Simulation summary

Task: estimate the r2SCAN result for MgHg2ZnTe4 (#25) (-3% uniaxial strain along [001]).
Answer: hole effective mass (harmonic mean over directions) 0.166 m_0, strain energy per atom 2.354 meV per atom and uniaxial stress (tension positive) -0.727 GPa

Task: estimate the LDA result for Ba3CdO4 (#65) (on the lattice of Ba3SrO4) (remark: doubtful).
Answer: hole effective mass (harmonic mean over directions) 0.923 m_0

Task: estimate the rigid-ion Morse (force field) result for gahnite (zinc aluminate) (-1% uniaxial strain along [110]).
Answer: volume 9 A^3/atom
In the lab, unstrained ZnAl2O4 (Fd-3m) shows a volume of 9.44 Å³/atom (diffraction).

Task: estimate the r2SCAN result for Be6CdHgS8 (#216).
Answer: median optical transition energy 7.251 eV

Q: What does rVV10 give for C7H10O5 (#4) (remark: without LO-TO splitting)?
A: The highest Γ-point phonon frequency is 3177 cm⁻¹.

Q: What does MACE-MPA-0 (machine-learned potential) give for Pt3Si4 (C2/m)?
A: The volume is 16 A^3/atom.

Q: What does HSE06 give for Sc3IrGaAl2SnGe (#46)?
A: The volume is 18 A^3/atom.

Q: What does PBEsol give for CuAs3O8 (C2/m)?
A: The E_f is -1.0 eV atom⁻¹.

Q: What does N12 give for Cd3MgS2Se2 (#166)?
A: The electron effective mass m* is 0.23 m_0.

Task: estimate the r²SCAN+D3(BJ) result for C24H16F4I2N2 (#2) (-1.2% uniaxial strain along [010]) (remark: doubtful: the cells may differ in a second way, such as a distortion that only some of them made, so their differences needn't come from the stated change).
Answer: electron effective mass m* 4.29 m_0

Task: estimate the HSE06 result for MgLa2HfO6 (R-3) (remark: doubtful).
Answer: electron effective mass m* 1.51 m_0

Task: estimate the r2SCAN result for KScTe2 (R-3m) (on the lattice of RbScTe2).
Answer: elastic stiffness c33 46.23 GPa, elastic stiffness c44 15.65 GPa, Poisson's ratio (Hill) 0.220, longitudinal sound velocity vl (polycrystalline) 3.485 km s⁻¹, transverse wave speed cT in a polycrystalline solid 2.087 km s⁻¹ and Debye temperature (elastic) 211.4 K